DFT results

At the DFT-PBE level, rock-salt cesium chloride shows a volume of 44.0 Å³ per atom. When it is measured, the volume is 43.24 Å³/atom (diffraction).
At the DFT-PBEsol level, Cu4Zr3Pd (Im-3m) shows a volume of 15.8 Å³ per atom.
According to DFT-r2SCAN, Al2InGaSb4 (P-42m) has a volume of 30.7 Å³ per atom.
At the r2SCAN+D3(BJ) level, WHfSe₄ (Cm) shows a volume of 22.4 Å³ per atom.